TiCaB4 (P6/mmm, no. 191) by PBE => V/N 10.2 A^3/atom
HfTeO4 (P21/c, no. 14) by r2SCAN+D4 => V/N 12.5 A^3/atom
PtZrSc (P4/nmm, no. 129) by r2SCAN => V/N 22.4 A^3/atom
TbAsS (Pnma, no. 62) by r2SCAN => V/N 20.9 A^3/atom
Ta4Pb3O13 (R3m, no. 160) by r2SCAN => V/N 14.8 A^3/atom
InAgS2 (P-4m2, no. 115) by r2SCAN => V/N 24.6 A^3/atom; vs measured: InAgS2 (R-3m): volume 19.76 Å³/atom (diffraction)
CsLi2F3 (Cmc21) by r2SCAN => V/N 14.3 A^3/atom
B20 SnRh by r2SCAN => V/N 17.1 A^3/atom; vs measured: volume 16.90 Å³/atom (diffraction)
Al6NdLa (P-6m2, no. 187) by r2SCAN => V/N 21.8 A^3/atom
SiN2H2 (Pca21, no. 29) by r2SCAN+rVV10 => V/N 8.8 A^3/atom
PtBaRaK (P3m1, no. 156) by r2SCAN+rVV10 => V/N 52.8 A^3/atom
B4 MgSe by r2SCAN => V/N 26.3 A^3/atom
Li3OCl (Pm-3m) by r2SCAN => V/N 11.4 A^3/atom
AgBi2O6 (P21/c) by r2SCAN => V/N 13.7 A^3/atom
KRh2B2H (P4/mmm) by r2SCAN => V/N 15.1 A^3/atom
MgYSi (I4/mmm, no. 139) by r2SCAN => V/N 21.8 A^3/atom
RuSc2 (I4/mmm, no. 139) by PBE => V/N 20.0 A^3/atom
Ir2Zr (Fd-3m, no. 227) by r2SCAN => V/N 16.8 A^3/atom; vs measured: volume 16.61 Å³/atom (diffraction)
Sn2Tm2O7 (Fd-3m, no. 227) by r2SCAN => V/N 12.4 A^3/atom
CoTeI (Pmmn, no. 59) by r2SCAN+rVV10 => V/N 26.2 A^3/atom
Ba3Mo4Ru2P6 (I4/mmm) by PBE => V/N 20.8 A^3/atom
V5Si2 (I4/mcm, no. 140), no spin by r2SCAN => V/N 13.6 A^3/atom
cubic Laves phase Mg2La by r2SCAN => V/N 28.3 A^3/atom; vs measured: volume 28.49 Å³/atom (295 K, diffraction)
BaNaSb (P4/nmm, no. 129) by r2SCAN => V/N 35.6 A^3/atom